Calculated properties

When K2FeSe2O6 in R-3m is calculated with r²SCAN, the largest spin moment on one atom is 3.650 μB.

Experiment gives FeBO3 (R-3c) an ordered moment of 4.7 μB (for Fe, 77 K). We ran HSE03 on calcite-type ferric borate in R-3c (remark: not the ground state) and found that its largest spin moment on one atom is 4.124 μB.

When Li5VP2O9 in I4/mcm ((100)-plane biaxial strain: +1%, cell clamped out of plane) is calculated with GGA-PBE, the largest spin moment on one atom is 1.845 μB, the energy relative to the unstrained cell is 0.844 meV/atom and the mean in-plane stress, positive in tension is 1.900 GPa.

We ran r²SCAN on HfNi12Ga3 in P4/mmm and found that its largest spin moment on one atom is 0.357 μB.

In experiments on La2MnNiO6 (double perovskite), the ordered moment is 3 μB (ceramic, for Mn, neutron diffraction). We ran r²SCAN on La2MnNiO6 in P2_1/c and found that its largest spin moment on one atom is 3.000 μB.

When Bi2FeGaO6 in R3 is calculated with r²SCAN, the largest spin moment on one atom is 4.068 μB.

We ran PBE+D3(BJ) on VW2NbS8 in Pmm2 (+1% uniaxial strain along [100]) (remark: doubtful) and found that its largest spin moment on one atom is 0.819 μB.

When GeCr2SiTe6 in R3 (+2.25% shear strain between [1-100] and [11-20]) is calculated with r2SCAN+rVV10, the largest spin moment on one atom is 3.240 μB.

When Lu2CrMn3 in Cmcm is calculated with GGA-PBE, the largest spin moment on one atom is 2.120 μB.

We ran r²SCAN on SrMo2Cr2O9 in I4/mmm and found that its largest spin moment on one atom is 3.340 μB.

We ran r²SCAN on Sr4Fe2O7 in Cmce and found that its largest spin moment on one atom is 3.890 μB.

We ran SCAN on Bi2FeAlO6 in R3 and found that its largest spin moment on one atom is 4.101 μB.

We ran r²SCAN on Ni11Zn2O13 in Immm and found that its largest spin moment on one atom is 1.650 μB.

Measurements on unstrained NiPS3 (monoclinic layered honeycomb, C2/m) find an ordered moment of 1.05 μB (for Ni, quoted from earlier experiment). When NiPS3 in C2/m (-0.5% biaxial strain in the (001) plane) is calculated with LDA, the largest spin moment on one atom is 0.944 μB.

As measured, unstrained LiCrS2 (P-3m1) has an ordered moment of 2.26 μB (for Cr, powder neutron diffraction). We ran GGA-PBEsol on LiCrS2 in C2/m (under uniaxial strain of +1% in the [001] direction, other dimensions fixed) and found that its largest spin moment on one atom is 2.662 μB, its energy relative to the unstrained cell is 0.408 meV/atom and its uniaxial stress, positive in tension is 1.065 GPa.

When Ba2TiFeO6 in P4/mmm is calculated with HSE, the largest spin moment on one atom is 3.486 μB.

When FeCr2Te4 in Fd-3m is calculated with HSE, the largest spin moment on one atom is 3.367 μB.

We ran GGA-PBE on KRbMn2F6 in Fm-3m and found that its largest spin moment on one atom is 4.155 μB.

Experiment gives MgCr2O4 (Fd-3m) an ordered moment of 2.63 μB (for Cr, 4.2 K). We ran PBE+U on MgCr2O4 in Fd-3m (remark: not the ground state) and found that its largest spin moment on one atom is 2.941 μB.

We ran r²SCAN on KCr4F13 in I-4 and found that its largest spin moment on one atom is 2.850 μB.

When Hf11VO24 in Pmm2 is calculated with r²SCAN, the largest spin moment on one atom is 0.778 μB.

We ran HSE on Hf3CrN4 in Pm-3m and found that its largest spin moment on one atom is 3.491 μB.

As measured, unstrained KNiF3 (perovskite, Pm-3m) has an ordered moment of 2.2 μB (for Ni). When cubic perovskite potassium nickel trifluoride (-1.2% strain applied along the [110] axis) is calculated with GGA-PBE, the largest spin moment on one atom is 1.537 μB, the energy relative to the unstrained cell is 0.677 meV/atom and the uniaxial stress, positive in tension is -1.187 GPa.

We ran r²SCAN on AgCuCrO3 in Pnna and found that its largest spin moment on one atom is 2.820 μB.